Formula, Symmetry, System, Method, Result, experiment
Ag4(SeO3)Se, P213, -, HSE, formation energy per atom -0.37 eV/atom, -
hexagonal tungsten silicide, "P6222, No. 180", -, r²SCAN, elastic shear modulus 166 GPa; elastic modulus (E) 404 GPa, "WSi2 (I4/mmm): shear modulus = 204 GPa; WSi2 (tetragonal, I4/mmm): Young's modulus = 438 GPa"
wolframite-type zinc molybdenum oxide, -, -, diffusion Monte Carlo on cohesion (with LDA's fixed nodes), diffusion Monte Carlo cohesive energy 4.87 eV/atom, -
AlCuBPN4, "I-4, No. 82", -, r²SCAN, elastic shear modulus 162 GPa; elastic modulus (E) 405 GPa, -
V2Ti2NiN3, "Cmcm, No. 63", -, r²SCAN, ρ 6.19 g/cc; signed distance to the hull of all other phases (positive above) 77 meV atom⁻¹; E_coh per atom 6.03 eV/atom; density of states at the Fermi level 0.53 per eV per atom, -
LuCuO3, C2/m, -, r²SCAN+U, ρ 8.08 g/cc; signed distance to the hull of all other phases (positive above) 158 meV atom⁻¹; density of states at the Fermi level 0.31 per eV per atom, -
Cr3V33B16As6, "I4, No. 79", -, r²SCAN, calculated bandgap energy 0.00 eV, -
Ir2Au2Te5, "R-3m, No. 166", -, r²SCAN+rVV10, magnetic moment per atom 0.00 μ_B/atom, -
CaAgCoF6, Pmmm, -, r²SCAN+U, formation energy per atom -2.56 eV/atom, -
Sn3Au2Mn, "C2221, No. 20", -, r²SCAN, maximum local moment m_max 4.32 Bohr magnetons; net magnetization 0.38 T; abs(P(EF)) 7 %; energy by which FM order is favored over the best competing order 5 meV per magnetic atom, -
Pd2NiO3, "C2/c, No. 15", -, r²SCAN+U, maximum local moment m_max 1.59 Bohr magnetons; net magnetization 0.00 T; energy by which FM order is favored over the best competing order -12 meV per magnetic atom, -
MoMn2MgO6, "Ibca, No. 73", -, r²SCAN+U, magnetic moment per atom 0.20 μ_B/atom, -
ZrCo2Zn, Fm-3m, -, r²SCAN, formation energy per atom -0.23 eV/atom, -
CaCdTe2, P-421m, -, r²SCAN, calculated Eg^dir 0.87 eV; bandgap calculated with spin–orbit coupling (SOC) 0.62 eV, -
CoPa2C2, "I4/mmm, No. 139", -, r²SCAN, compression modulus 155 GPa, -
VNbO4F2, "P1, No. 1", -, r²SCAN+rVV10, V/N 12.4 Å³ per atom, -
rock-salt cobaltous oxide, "Fm-3m, No. 225", transition: Néel, r²SCAN+U linear response, mean-field Néel temperature T_N from linear-response theory 358 K; magnon band width W_mag (linear-response method) 73 meV, -
Mo2Ba3As4, "C2/c, No. 15", -, r²SCAN, calculated Eg^dir 0.24 eV, -
Mn2Ti4Mg(11-20) surface, "R-3m, No. 166", -, r²SCAN, work function 4.08 eV, -
InHgSb2, "R-3m, No. 166", -, r²SCAN+rVV10, ρ 8.61 g/cc; signed distance to the hull of all other phases (positive above) 162 meV atom⁻¹; E_coh per atom 2.18 eV/atom; density of states at the Fermi level 0.56 per eV per atom, -
Pd4Ba3K2O8, "Pm, No. 6", -, G0W0 with the Bethe-Salpeter equation (from r²SCAN), calculated Eg^opt (G0W0+BSE) 2.12 eV; energy of the lowest-lying direct excitonic state at the G₀W₀+BSE level 2.15 eV; S1 exciton binding energy on the G₀W₀ band structure 1.33 eV, -
Ni4HgO5, "P63/mmc, No. 194", -, r²SCAN+U, V/N 10.5 Å³ per atom, -
Al2Ge2O7(103) surface, "P2/m, No. 10", -, r²SCAN, ionization potential (IP) 8.11 eV, -
NbIn2O5, "C2/c, No. 15", -, r²SCAN, calculated Eg^dir 2.35 eV, -